Task: estimate the r2SCAN meta-GGA result for hexagonal Hf3Si2N2 (space group P63/mmc).
Answer: bulk modulus 200 GPa

Q: What does r2SCAN meta-GGA give for monoclinic InGaN2 (space group C2)?
A: The bulk modulus is 165 GPa.

Q: What does r2SCAN meta-GGA give for iron triantimonide skutterudite?
A: The bulk modulus is 72 GPa.
When FeSb3 (Im-3) is measured, the bulk modulus is 86 GPa (skutterudite (CoAs3 type), powder, high-pressure XRD).

Task: estimate the r2SCAN meta-GGA result for monoclinic InAlF4 (space group C2/c).
Answer: bulk modulus 46 GPa

Q: What does r²SCAN+rVV10 give for orthorhombic Rb2PdAu2 (space group Cmce)?
A: The bulk modulus is 41 GPa.

Q: What does r²SCAN+D4 give for trigonal Nb2CI2 (space group P-3m1)?
A: The bulk modulus is 50 GPa.

Q: What does r2SCAN meta-GGA give for rhombohedral Sc3V2C4 (space group R-3m)?
A: The bulk modulus is 145 GPa.

Q: What does r2SCAN meta-GGA give for tetragonal Hf4Ta4GeSi8As3SeS3 (space group P4mm)?
A: The bulk modulus is 145 GPa.

Task: estimate the r2SCAN meta-GGA result for tetragonal ThMgAu2Al (space group P4/nmm).
Answer: bulk modulus 95 GPa

Task: estimate the r²SCAN+rVV10 result for tetragonal MgCdHfTe4 (space group I-4).
Answer: bulk modulus 25 GPa

Q: What does r²SCAN+D4 give for orthorhombic Hf2GeTe2 (space group Pnma)?
A: The bulk modulus is 84 GPa.

Task: estimate the r2SCAN meta-GGA result for rhombohedral Li2SrSn2Te4 (space group R-3m).
Answer: bulk modulus 36 GPa

Q: What does r2SCAN meta-GGA give for monoclinic Fe2NiPt2Al (space group P2/m)?
A: The bulk modulus is 198 GPa.

Task: estimate the r²SCAN+rVV10 result for LiBiS2 (space group I41/amd).
Answer: bulk modulus 56 GPa

Q: What does r2SCAN meta-GGA give for WCoSi (space group Ama2)?
A: The bulk modulus is 304 GPa.

Q: What does r2SCAN meta-GGA give for monoclinic Ce2Ta4C5 (space group C2/m)?
A: The bulk modulus is 209 GPa.

Task: estimate the r²SCAN+U result for CoMnAl2O6 (space group R3).
Answer: bulk modulus 233 GPa

Task: estimate the r2SCAN meta-GGA result for ZrNi4P2 (space group P42/mnm).
Answer: bulk modulus 213 GPa

Task: estimate the r2SCAN meta-GGA result for L21 Cu2HfAl.
Answer: bulk modulus 149 GPa

Q: What does r²SCAN+rVV10 give for LiIn9SnSe4S12 (space group Pmm2)?
A: The bulk modulus is 56 GPa.

Task: estimate the r2SCAN meta-GGA result for monoclinic LiNi8Ga3O16 (space group C2).
Answer: bulk modulus 187 GPa

Q: What does r²SCAN+rVV10 give for orthorhombic BaPbSnTeSe2 (space group Pmn21)?
A: The bulk modulus is 38 GPa.

Q: What does r2SCAN meta-GGA give for tetragonal Nb2CoAl3 (space group P4/mmm)?
A: The bulk modulus is 159 GPa.

Task: estimate the r2SCAN meta-GGA result for triclinic Zr3SbO8 (space group P1).
Answer: bulk modulus 179 GPa

Task: estimate the r2SCAN meta-GGA result for tetragonal BeGa2SiAs4 (space group I-4).
Answer: bulk modulus 78 GPa

Q: What does r2SCAN meta-GGA give for perovskite dysprosium orthogallate?
A: The bulk modulus is 205 GPa.

Task: estimate the r²SCAN+rVV10 result for tetragonal Cs2AuH2 (space group I4/mmm).
Answer: bulk modulus 6 GPa

Task: estimate the r²SCAN+rVV10 result for monoclinic HfSn3O8 (space group P2).
Answer: bulk modulus 200 GPa

Q: What does r2SCAN meta-GGA give for monoclinic Fe4NiGa (space group C2/m)?
A: The bulk modulus is 161 GPa.

Q: What does r2SCAN meta-GGA give for rhombohedral LiTbSe2 (space group R-3m)?
A: The bulk modulus is 44 GPa.

Task: estimate the r2SCAN meta-GGA result for rhombohedral LiTlBa2Mg4Cr2O8(PO4)4 (space group R3).
Answer: bulk modulus 52 GPa

Q: What does r2SCAN meta-GGA give for rhombohedral barium hexafluoroiridate(IV) (space group R-3)?
A: The bulk modulus is 43 GPa.